Computed values

Q: What does GGA-PBEsol give for ZrGa<sub>3</sub> [I4/mmm] (in the TaGa<sub>3</sub> lattice) (remark: without LO-TO splitting)?
A: The highest optical phonon frequency at Γ is 280 cm⁻¹.

Task: estimate the GGA-PBE result for MgInAlO4 [R3m] (remark: without LO-TO splitting).
Answer: highest optical phonon frequency at Γ 686 cm⁻¹

Task: estimate the GGA-PBE result for rock-salt RbBr [Fm-3m] (ε<sub>biax</sub> = +1.5% in the (110) plane) (remark: without LO-TO splitting).
Answer: highest optical phonon frequency at Γ 77 cm⁻¹
As measured, RbBr (Fm-3m) has a highest zone-centre phonon of 88 cm⁻¹ (film, far-infrared transmission).

Q: What does GGA-PBEsol give for Mg2ZrTiO6 [I4/m] (remark: without LO-TO splitting)?
A: The highest optical phonon frequency at Γ is 885 cm⁻¹.

Task: estimate the GGA-PBEsol result for NaLiBr<sub>2</sub> [P4/mmm] (remark: without LO-TO splitting).
Answer: highest optical phonon frequency at Γ 191 cm⁻¹

Task: estimate the PET-MAD-S 1.6 (machine-learned potential) result for SrMg<sub>2</sub>Pb [P4/mmm] (remark: doubtful: it relaxed to a cell whose proportions differ from the given one's by over 8%; without LO-TO splitting).
Answer: highest optical phonon frequency at Γ 186 cm⁻¹

Task: estimate the GGA-PBEsol result for Co<sub>2</sub>GaAl [P4/mmm] (remark: without LO-TO splitting).
Answer: highest optical phonon frequency at Γ 367 cm⁻¹

Task: estimate the MACE-MPA-0 (machine-learned potential) result for RhCuAl<sub>2</sub> [P4mm] (remark: without LO-TO splitting).
Answer: highest optical phonon frequency at Γ 270 cm⁻¹

Q: What does PET-OMat-S+D3(BJ) (machine-learned potential) give for zinc-blende InP [F-43m] (ε<sub>biax</sub> = -2% in the (001) plane) (remark: without LO-TO splitting)?
A: The highest optical phonon frequency at Γ is 308 cm⁻¹.
Experimentally, unstrained InP (zinc blende, F-43m) has a highest zone-centre phonon of 302 cm⁻¹ (confocal micro-Raman).

Q: What does SevenNet-0 (machine-learned potential) give for YNbPt<sub>2</sub> [Amm2] (remark: without LO-TO splitting)?
A: The highest optical phonon frequency at Γ is 161 cm⁻¹.

Q: What does GGA-PBEsol give for InGaN<sub>2</sub> [Pmc2<sub>1</sub>] (-0.75% strain applied along the [010] axis) (remark: without LO-TO splitting)?
A: The highest optical phonon frequency at Γ is 649 cm⁻¹.

Q: What does MACE-MPA-0 (machine-learned potential) give for YSc<sub>2</sub>InN<sub>4</sub> [P2/m] (remark: without LO-TO splitting)?
A: The highest optical phonon frequency at Γ is 583 cm⁻¹.